GeBi2Te4 in R3m, nanosheet, 1 layer by r2SCAN+rVV10 (remark: doubtful) -> electron affinity (EA) 4.77 eV
SiGe5 in I-4m2, (100) surface plane, 8.0 Å film, hydrogen-capped by DFT (PBEsol) -> electron affinity (EA) 3.38 eV
CdI2-type HfS2, nanosheet, 1 layer by DFT (LDA) -> electron affinity (EA) 5.58 eV
FeTi2P2Cl2 in Cm, (010) surface plane, 8.2 Å film by DFT (r2SCAN) (remark: doubtful) -> electron affinity (EA) 4.45 eV
InP, (110) surface plane, 18.7 Å film by DFT (r2SCAN) -> electron affinity (EA) 4.05 eV; vs expt.: electron affinity 4.4 eV ((110) face, derived from the photoelectric threshold)
LaY3O6 in P3m1, (11-20) surface plane, 7.4 Å film by r2SCAN+rVV10 -> electron affinity (EA) 1.22 eV
rhombohedral MoS2, nanosheet, 2 layers by PBE+rVV10L -> electron affinity (EA) 4.27 eV; vs expt.: MoS2 (P63/mmc): electron affinity 4 eV
Zr3Se2S4, sheet by MS2 -> electron affinity (EA) 5.18 eV
hexagonal CdTe in P63mc, (10-10) surface plane, 15.7 Å film by HSE06@PBE -> electron affinity (EA) 3.67 eV; vs expt.: CdTe (zinc blende, F-43m): electron affinity 4.28 eV (300 K)
SnGe2Te3 in Cm, (010) surface plane, 8.6 Å film by DFT (PBE) -> electron affinity (EA) 4.04 eV
AlBN2 in P3m1, (11-20) surface plane, 12.8 Å film by DFT (PBEsol) -> electron affinity (EA) 2.63 eV
ordered Ga0.5Al0.5P, (11-20)-oriented film, about 8 Å thick ({110} on the underlying cubic axes) by DFT (PBEsol) -> electron affinity (EA) 4.37 eV
HfSnS4 in P21, (100) surface plane, 18.6 Å film by HSE06@PBE -> electron affinity (EA) 5.64 eV
Si3H in P-3m1, nanosheet, 1 layer by DFT (PBEsol) -> electron affinity (EA) 3.82 eV
BiSb, (11-20)-oriented film, about 9 Å thick, with As for the outermost Sb by DFT (PBE) -> electron affinity (EA) 4.27 eV
BiSb3SeTe5 in Cm, (010) surface plane, 4.3 Å film by r2SCAN+D3(BJ) -> electron affinity (EA) 3.48 eV
HfSSe in P2/m, sheet, 1 layer by optB88-vdW -> electron affinity (EA) 5.35 eV
KInTe2 in I4/mcm, (101) surface plane, 8.3 Å film by DFT (PBE) -> electron affinity (EA) 3.08 eV
ordered W0.5Mo0.5S1.5Se0.5 in Cm, nanosheet, 1 layer by vdW-DF-cx (remark: doubtful) -> electron affinity (EA) 4.11 eV
ordered Mg0.4Cd0.6Te in R3m, (11-20) surface plane, 9.2 Å film by DFT (PBEsol) -> electron affinity (EA) 3.73 eV
rutile-type MnF2, (001) surface plane, 8.3 Å film by PBEsol+U (remark: not the ground state) -> electron affinity (EA) 2.42 eV
wurtzite CdSe in P63mc, (10-10) surface, 7.6 Å film by MS2 -> electron affinity (EA) 4.24 eV; vs expt.: CdSe (hexagonal, P63mc): electron affinity 4.95 eV
GeTiO3 in R-3, nanosheet, 2 layers by rSCAN -> electron affinity (EA) 4.07 eV
GaN, (10-10) surface plane, 11.0 Å film by revPBE+D3(BJ) -> electron affinity (EA) 3.62 eV; vs expt.: electron affinity 4.06 eV ((10-10) face, scanning tunnelling spectroscopy in vacuum)
ordered Ge0.5Si0.5O2 in Cc, (010) surface plane, 4.4 Å film by DFT (PBE) -> electron affinity (EA) 4.12 eV
ordered Mg0.5Cd0.5Cl2 in C2/m, nanosheet, 1 layer by DFT (r2SCAN) -> electron affinity (EA) 3.37 eV
MgO, (110) surface plane, 6.0 Å film by MS2 -> electron affinity (EA) 2.68 eV; vs expt.: MgO (Fm-3m): electron affinity 0.85 eV
Sb2Se3, nanosheet by HSEsol -> electron affinity (EA) 4.65 eV
rock-salt ZnO, (001) surface plane, 6.4 Å film by HSEsol -> electron affinity (EA) 3.84 eV; vs expt.: ZnO (P63mc): electron affinity 4.35 eV (approximate)
HfSiC2 in P63mc, (11-20) surface, 5.0 Å film by HSE06@PBE -> electron affinity (EA) 3.35 eV
SnSi5C6 in P31m, (10-10) surface, 4.8 Å film by DFT (LDA) -> electron affinity (EA) 5.25 eV
w-BN in P63mc, (10-10) surface, 19.9 Å film by DFT (PBEsol) -> electron affinity (EA) 2.72 eV; vs expt.: BN (cubic, F-43m): electron affinity -0.3 eV